HSE06 run on potassium thorium telluride (K2ThTe3) [C2/m] finished: calculated band gap = 2.67 eV
HSE06 run on SmTiO3Cl [C2/m] (remark: 4f levels left out) finished: calculated band gap = 5.03 eV
DD-r2SCANH with spin-orbit coupling run on copper magnesium vanadium oxide (CuMgVO4) [Cmcm] finished: calculated band gap = 2.90 eV
HSE06 run on 2H-copper aluminum oxide [P6_3/mmc] finished: calculated band gap = 3.49 eV
DD-RSH-CAM with spin-orbit coupling run on Cu3TaTe4 [P-43m] finished: calculated band gap = 1.71 eV
r2SCANh run on MgZnSi2P4 [I-4] finished: calculated band gap = 2.07 eV
r2SCAN run on LiCd3 [P63/mmc] finished: calculated band gap = 0.00 eV
r2SCAN run on scandium platinum silicide (ScPt2Si) [Cmcm] finished: calculated band gap = 0.00 eV
DD-r2SCANH with spin-orbit coupling run on lithium indium aluminum telluride (Li2InAlTe4) [I-4] finished: calculated band gap = 2.75 eV
HSE06+D3 run on Cu2HgSiTe4 [I-42m] finished: calculated band gap = 0.95 eV
DD-r2SCANH with spin-orbit coupling run on barium magnesium telluride (BaMgTe2) [Pnma] finished: calculated band gap = 2.27 eV
G0W0 with spin-orbit coupling run on gallium aluminum nitride (Ga2AlN3) [Imm2] finished: calculated band gap = 4.20 eV [expt.: Ga2AlN3 (alloy, P63mc): band gap = 4.09 eV (film, photoluminescence peak)]
HSE06 run on NbAsO5 (niobium oxide arsenate) [C2/c] finished: calculated band gap = 4.01 eV
r2SCAN run on barium strontium gold nitride (BaSrAuN) [Cmcm] finished: calculated band gap = 0.19 eV
HSE06 run on cerium protactinium oxide (CePa2O7) [R-3m] finished: calculated band gap = 2.96 eV
r2SCANh run on Rb2SbB3O8 [P2_1/c] finished: calculated band gap = 5.55 eV
HSE06 run on Tb2CF2 [P-3m1] (remark: 4f levels left out) finished: calculated band gap = 1.83 eV
r2SCAN run on Sc10Ge3Te3 [P-62m] finished: calculated band gap = 0.00 eV
HSE06 run on LaGaSe2 [Pm] finished: calculated band gap = 0.95 eV
HSE06 run on manganese oxide (Mn4O7) [P-1] finished: calculated band gap = 2.35 eV
HSE06 run on CuGa2AsS2 [I-4m2] finished: calculated band gap = 1.17 eV
HSE06 run on BaCa5O6 [C2/m] finished: calculated band gap = 4.80 eV
r2SCAN run on MnPd5 [P-62m] finished: calculated band gap = 0.00 eV
G0W0 with spin-orbit coupling run on orthorhombic strontium plumbate [Pnma] finished: calculated band gap = 1.56 eV [expt.: band gap = 1.76 eV (optical)]
HSE06 run on BaSn2P2 [R-3m] finished: calculated band gap = 0.18 eV
HSE06 run on BiTiNbO6 [Pna21] finished: calculated band gap = 3.67 eV
r2SCAN+U run on Mn3Al2Ge3O12 [Ia-3d] finished: calculated band gap = 3.12 eV
HSE06 run on ordered InSb0.125As0.875 [F-43m] (remark: without spin-orbit coupling) finished: calculated band gap = 0.15 eV
DD-RSH-CAM run on Tb2Hf2O5Se2 [I4/mmm] (remark: 4f levels left out) finished: calculated band gap = 3.51 eV
r2SCANh run on Sr2Zn3(PO4)2(TeO3)2 [P2_1/c] finished: calculated band gap = 5.26 eV
DD-r2SCANH with spin-orbit coupling run on indium zirconium selenide (In2ZrSe3) [P2_1/m] finished: calculated band gap = 0.67 eV
HSE06 run on La2Mn2O3Se2 [I4/mmm] finished: calculated band gap = 2.50 eV [expt.: optical gap = 1.38 eV (powder, absorption onset)]